Task: estimate the PET-OMat-S (machine-learned potential) result for RuNiAl₂ (P4/mmm, #123).
Answer: lowest optical phonon at the zone centre (negative if imaginary) 160.7 cm⁻¹

Task: estimate the r2SCAN result for TaWMoAl (F-43m, #216).
Answer: energy of formation 0.05 eV per atom

Task: estimate the PBE result for InAl₂N₂Sb (I-4m2, #119).
Answer: density of states within about 0.2 eV of the Fermi level 0.381 states/eV per atom

Task: estimate the LDA (VWN) result for HfTaCu₂ (P-6m2, #187).
Answer: density of states within about 0.2 eV of the Fermi level 0.822 states/eV per atom and mean Fermi velocity 2.886 10⁵ m/s

Task: estimate the RPBE result for rock-salt titanium nitride (Fm-3m, #225) (uniaxial [111] strain of -2%).
Answer: volume 9.7 Å³ per atom
When unstrained TiN (Fm-3m) is measured, the volume is 9.51 Å³/atom (diffraction).

Task: estimate the PBEsol result for ScAgO₂ (P6₃/mmc, #194).
Answer: bulk modulus 137 GPa

Task: estimate the MS2 result for BePd (Pm-3m, #221) (constrained to the BeNi lattice).
Answer: density of states within about 0.2 eV of the Fermi level 0.240 states/eV per atom and mean Fermi velocity 7.526 10⁵ m/s

Task: estimate the PBEsol result for Li2CuSb (F-43m) (-1% uniaxial strain along [111]) (remark: without LO-TO splitting).
Answer: top optical phonon 379 cm⁻¹

Q: What does LDA give for K4Cl3F (Pm-3m)?
A: The computed band gap is 4.73 eV.

Task: estimate the PBEsol result for W2Nb (I4/mmm).
Answer: density of states within about 0.2 eV of the Fermi level 0.383 states/eV per atom, mean Fermi velocity 8.584 10⁵ m/s, Drude plasma energy (mean over directions) 7.137 eV, Drude plasma energy (in the basal plane) 7.356 eV, Drude plasma energy (along c) 6.677 eV and resistivity times mean free path, ρλ (mean over directions) 9.226 10⁻¹⁶ Ω m²

Q: What does r2SCAN give for HfZr₂NbN₄ (P-6m2, #187)?
A: The elastic constant C33 is 552.0 GPa, the elastic constant C44 is 126.9 GPa, the Poisson's ratio (Hill average) is 0.257, the longitudinal speed of sound in a polycrystal is 7.348 km/s, the transverse speed of sound in a polycrystal is 4.203 km/s and the elastic Debye temperature is 614.8 K.

Q: What does r2SCAN give for WSiC₂ (R3m, #160)?
A: The density of states within about 0.2 eV of the Fermi level is 0.374 states/eV per atom, the mean Fermi velocity is 3.504 10⁵ m/s, the Drude plasma energy (mean over directions) is 3.526 eV, the Drude plasma energy (in the basal plane) is 3.884 eV, the Drude plasma energy (along c) is 2.670 eV and the resistivity times mean free path, ρλ (mean over directions) is 16.14 10⁻¹⁶ Ω m².